crystal  space group  case  method  remark  result  measured
cubic barium tin oxide  -  initial space group: Pm-3m  MACE-MPA-0+D3(BJ) (machine-learned potential)  -  longitudinal speed of sound in a polycrystal 6.050 km/s; transverse speed of sound in a polycrystal 3.530 km/s; elastic Debye temperature 479.4 K  longitudinal speed of sound = 6.37 km/s (at 95% of full density, at room temperature, by ultrasonic pulse-echo, on a polycrystal), transverse speed of sound = 3.81 km/s (at 95% of the theoretical density, at room temperature, by ultrasonic pulse-echo, on a sintered polycrystal), Debye temperature = 497 K (cubic, single crystal, calorimetric, undoped, flux-grown, specific heat)
wurtzite MgS  P63mc  -  DFT-PBEsol  -  elastic constant C33 77.29 GPa; elastic constant C44 17.59 GPa  -
wurtzite zinc(II) oxide  -  -2% [1-100] uniaxial strain  PW91  -  hole mass (harmonic mean over directions) 0.475 m_e; energy relative to the unstrained cell 1.592 meV/atom; uniaxial stress, positive in tension -2.149 GPa  unstrained ZnO (wurtzite, P63mc): hole mass = 0.59 m_e
HfSSe  P-6m2  -  vdW-DF-cx  doubtful  density of states within about 0.2 eV of the Fermi level 0.161 states/eV per atom  -